First-principles data

1. CdMg5S4Te2 [P3m1]: DFT (PBEsol) bulk modulus B0 48 GPa
2. Ga2Al3P4As [Imm2], -1.2% biaxial strain in the (010) plane: DFT (PBEsol) volume 20 Å^3/atom
3. PdNiAuSn [I-4m2]: DFT (PBEsol) (remark: doubtful) ρab (phonon-limited, 300 K) 15.85 μΩ cm, phonon-limited resistivity along the c axis at 300 K 12.29 μΩ cm, EPC constant λ 0.498, electron mean free path at 300 K 6.598 nm
4. CaMg7SeSTe6 [Pm]: TASK hole eff. mass (directional harmonic avg.) 1.486 m_e
5. Sr2ScWS3O3 [Cm]: r2SCAN+D3(BJ)-ATM (remark: doubtful: a missing or small moment may come from starting with too little spin, or none) density of states within about 0.2 eV of the Fermi energy 0.253 states/eV per atom
6. SrVNO2 [Ima2]: DFT (PBEsol) formation energy -2.2 eV/atom
7. Eu2Au4ZnGaIn2 [C222]: HISS net spin moment 1.4 μB/atom
8. CdIn2Te2Se2 [C2]: DFT (LDA) formation energy -0.4 eV/atom
9. Sr2LuBiO6 [C2/m]: DFT (PBEsol) formation energy -2.5 eV/atom
10. GeS [P4/nmm]: r2SCAN+rVV10 volume 21 Å^3/atom [experimental value: GeS (Pnma): volume 20.48 Å³/atom (diffraction)]
11. LaPt4Zn2 [I4/mmm]: hybrid DFT (HSE06) (remark: doubtful: it includes the strain energy of another functional's geometry) formation energy -0.8 eV/atom
12. Sr2CaSbBrCl2 [P4/mmm]: PBEsol+D3 formation energy -2.1 eV/atom